[DFT (r2SCAN)] Au3Ag2 (P4/m): DOS near EF (about ±0.2 eV) = 0.242 states/eV per atom
[TM] Na2InBiI6 (R3), neutral In-on-Na antisite (site 1 of 2), 40-atom cell, from the pure elements (remark: doubtful: it includes the strain energy of another functional's geometry): E_f = 2.1 eV
[hybrid DFT (HSE06)] RuPtNi2Al4 (P4/mmm), Ni-site Au (AuNi) (site 1 of 2), on 1 of 8 sublattice sites: substitutional energy = 1.3 eV
[r²SCAN+SOC] LaRhAl2 (Cmcm), (001) facet, d_slab = 10.9 Å: electron work function = 3.9 eV
[DFT (r2SCAN)] Sr2NiPt3Ge4 (P-4m2): mean atomic volume = 19 Å3/atom
[DFT-LDA] TaTi3Si2Ge2 (Pmm2), Ta-site Nb (NbTa), on 1 of 4 sublattice sites: DOS near EF (about ±0.4 eV) = 0.599 states/eV per atom
[DFT-LDA] Sc2ZrAl5 (I4/mmm), neutral Zr self-interstitial (Zr(i)), calculated in a cell of 32 atoms: DOS near EF (about ±0.4 eV) = 0.575 states/eV per atom
[DFT (r2SCAN)] VFePt2 (Pmmn), (100) surface, 8.6 Å film (remark: doubtful): net magnetization = 0.4 Bohr magnetons per atom
[r²SCAN50] KTcCl3 (Cc), neutral Cl interstitial, 40-atom cell (remark: doubtful): computed maximum bandgap in the neighbourhood of the Fermi energy = 5.154 eV
[hybrid DFT (HSE06)] Sc5RhPd4 (P4/mmm), (110) facet, d_slab = 9.2 Å: electron work function = 3.7 eV
[DFT (PBEsol)] K2CuP (Cmcm), neutral Cu-on-P antisite defect (CuP), 32-atom cell, μi = μi(pure element): E_f = 3.8 eV
[M05] RbCrSe2 (P-3m1), I substituting for Se, 1 in 18 (remark: doubtful): computed maximum bandgap in the neighbourhood of the Fermi energy = 1.256 eV, computed highest occupied to lowest unoccupied eigenvalue gap = 1.256 eV
[PET-MAD-S 1.6 (machine-learned potential)] Heusler ZrNi2Ga (Fm-3m): mean atomic volume = 14 Å3/atom [lab value: volume = 14.21 Å³/atom (diffraction)]
[DFT (r2SCAN)] gamma2-Cr5Al8 (remark: doubtful): length of lattice vector a = 13.00 Å, length of lattice vector c = 7.903 Å [lab value: a = 12.72, c = 7.93 Å (D8_10 type)]
[hybrid DFT (HSE06)] Ti5Mo (P-1): computed band-gap energy = 0.0 eV
[DFT (r2SCAN)] Ta4V2Si5 (C2/c), Si-site Ge (Ge(Si)) (next to 3 Si, 5 Ta and 2 V), on 1 of 20 sublattice sites: substitutional energy = 0.6 eV
[hybrid DFT (HSE06)] GdO2 (C2/m), (010) facet, d_slab = 3.9 Å (remark: doubtful: it includes the strain energy of another functional's geometry): E_surf = 1.1 J m⁻²
[GAM] Ir2Co3 (I4/mmm), (110) facet, d_slab = 7.5 Å (remark: doubtful): electron work function = 4.8 eV
[r²SCAN+D3(BJ)-ATM] In2VO5 (Cmcm), (001) facet, d_slab = 5.1 Å: net magnetization = 0.1 Bohr magnetons per atom
[HISS] Ta2Mn3Si (P63/mmc): net magnetization = 1.0 Bohr magnetons per atom
[DFT-LDA] Cd2GeAs4 (Pnma) (remark: doubtful: it includes the strain energy of another functional's geometry): formation energy = 0.0 eV atom⁻¹
[DFT (PBEsol)] double perovskite MgLa2GeO6, Ge-site Nb (NbGe), on 1 of 4 sublattice sites: net spin magnetic moment per cell = 1 μ_B, largest local magnetic moment (spin contribution) = 0.387 μ_B
[hybrid DFT (HSE06)] Ca4Ag2InGa (R-3m), Ga-site Hg (HgGa), on 1 of 4 sublattice sites: substitutional energy = -0.3 eV
[DFT (r2SCAN)] Ag5Cu4 (P31m): DOS near EF (about ±0.2 eV) = 0.238 states/eV per atom
[DFT (r2SCAN)] MgZn2S3 (Cmc21), (100) facet, d_slab = 5.8 Å: E_surf = 0.5 J m⁻²
[DFT (PBEsol)] TiNi2 (P63/mmc), Ni-site Co (CoNi) (site 1 of 2), on 1 of 24 sublattice sites: substitutional energy = 0.2 eV
[DFT (r2SCAN)] AuAg2S2 (I4/mmm), (101) facet, d_slab = 3.6 Å: average nearest-neighbor distance ⟨dNN⟩ = 2.315 Å, slab thickness d between the centres of the outermost atoms = 2.542 Å, shortest interatomic distance = 2.276 Å
[DFT (r2SCAN)] ZrCuAl2 (P4/mmm), Zn substituting for Al, 1 in 16: substitutional energy = 0.5 eV
[PET-OMat-S (machine-learned potential)] Sc2Pd2Sn (P4/mbm), Sn-site Sb (SbSn), on 1 of 6 sublattice sites: substitutional energy = 0.0 eV
[r²SCAN+D3(BJ)] Al4S4TeSe (Cm): incompressibility = 31 GPa
[PET-MAD-S 1.6 (machine-learned potential)] HfZrSbAs (P-3m1): min. optical phonon freq. at Γ (imag. as negative) = 81.33 cm⁻¹
[r²SCAN+rVV10] MgMnSe2O8 (I-4m2): largest local magnetic moment (spin contribution) = 4.572 μ_B